DFT results

Calculations on cubic Laves phase ScIr2 with GGA-PBEsol yield a volume of 16.4 Å³/atom. Measurements on it find a volume of 16.53 Å³/atom (diffraction).

With HSE06 with spin-orbit coupling, we obtain for B20 OsSi (on the r2SCAN structure) a calculated VBM–CBM gap of 0.77 eV. As measured, it has a band gap of 0.34 eV (cubic).

Calculations on NiWO4 (P2/c) with GGA-PBE yield a lattice constant a of 4.613 Å, a lattice constant c of 4.951 Å and an angle β between lattice vectors a and c of 90.04 degrees. Measurements on it find a = 4.599, b = 5.664 Å (monoclinic wolframite, 300 K, powder XRD, on the paper's own axes).

Calculations on OsGe2 (C2/m, #12) with LAK yield a volume of 16.1 Å³/atom.

With revPBE+D3, we obtain for GdVO4 (I41/amd) a calculated smallest valence-to-conduction band separation at the same k-point of 3.00 eV.

Calculations on Os (P63/mmc, #194) with HSEsol yield a lattice constant a of 2.714 Å and a lattice constant c of 4.264 Å. Experimentally, it has a = 2.735, c = 4.319 Å (hcp, 293 K).

With r²SCAN0, we obtain for orthorhombic LaFeO3 (Pnma, #62) a spin magnetic moment of Fe of 4.05 μ_B. As measured, it has an ordered moment of 3.9 μB (orthorhombic perovskite, for Fe).

With HSE, we obtain for pyrite-type SiP2 (Pa-3) a lattice constant a of 5.692 Å. Experiment gives SiP2 (Pa-3) a = 5.707 Å (298 K, diffraction).

Calculations on AlCl3 (C2/m, #12) with rVV10 yield an E_form of -1.72 eV atom⁻¹. In the lab, it shows a formation enthalpy of -704.3 kJ/mol (298.15 K, evaluated thermochemical table).

With HSE06+D3, we obtain for 3C-SiC an isotropic modulus of rigidity of 207 GPa, a Young's modulus (isotropic average) of 482 GPa, a Poisson's ratio (polycrystalline average) of 0.167, a single-crystal elastic constant C11 of 426 GPa, a single-crystal elastic constant C12 of 150 GPa and a single-crystal elastic constant C13 of 150 GPa. Measurements on it find a shear modulus of 186 GPa (β), a Young's modulus of 410 GPa (β, whisker), a Poisson's ratio of 0.19 (β), a C11 of 390 GPa (cubic) and a C12 of 142 GPa (zinc blende (3C, beta), quoted earlier experiment).

Calculations on β-K2CrO4 with HSE06+D3 yield a high-frequency dielectric constant of 2.65.

Calculations on Ba3ThSe7 (Imm2, #44) with GGA-PBE yield an E_form of -1.66 eV atom⁻¹.

Calculations on R-phase BiFeO3 with revPBE+D3 yield a single-crystal elastic constant C33 of 138 GPa, a single-crystal elastic constant C44 of 36.6 GPa and a single-crystal elastic constant C66 of 43.9 GPa. Measurements on it find a C44 of 40 GPa (by acoustic pump-probe spectroscopy, on a single crystal).

Calculations on YMnO3 (P63cm) with r²SCAN+rVV10 yield a spin magnetic moment of Mn of 3.16 μ_B. In experiments on it, the ordered moment is 3 μB (hexagonal ferroelectric, for Mn, neutron diffraction).

With GGA-PBEsol, we obtain for Ti3SiC2 (P63/mmc, #194) a magnetic moment per atom of 0.00 Bohr magnetons per atom.

Calculations on scheelite-type LiGdF4 with r²SCAN0 yield a lattice constant a of 5.182 Å and a lattice constant c of 10.942 Å.

With HSE06+D3, we obtain for GaCl3 (C2/m, #12) a lattice constant a of 11.828 Å, a lattice parameter b of 6.819 Å, a lattice constant c of 6.956 Å and an angle β between lattice vectors a and c of 125.35 degrees.

With r²SCAN, we obtain for wurtzite-stannite Cu2CdGeS4 a calculated VBM–CBM gap of 0.81 eV. Experiment gives it a band gap of 2.05 eV (orthorhombic).

With DFT-LDA, we obtain for α-MoSi2 a volume of 13.1 Å³/atom. Experiment gives MoSi2 (I4/mmm) a volume of 13.42 Å³/atom (diffraction).

Calculations on CsLu7S11 (Cmce) with r²SCAN yield a volume of 25.4 Å³/atom. Experiment gives it a volume of 25.13 Å³/atom (293 K, diffraction).

Calculations on NdTe2 (P4/nmm, #129) with r²SCAN yield an E_form of -1.47 eV atom⁻¹.

With revPBE, we obtain for kamiokite (Fe2Mo3O8) (remark: in its own antiferromagnetic order) a magnetic moment per atom of 0.00 Bohr magnetons per atom.

Calculations on alpha-BiB3O6 (C2, #5) with RPBE, Reuss's bound, as under hydrostatic pressure (remark: it relaxed far from the starting structure) yield a bulk modulus of 30 GPa. In experiments on it, the bulk modulus is 38 GPa (high-pressure powder XRD).

Calculations on LiMgPO4 (Pnma) with r²SCAN0 yield a calculated VBM–CBM gap of 8.98 eV.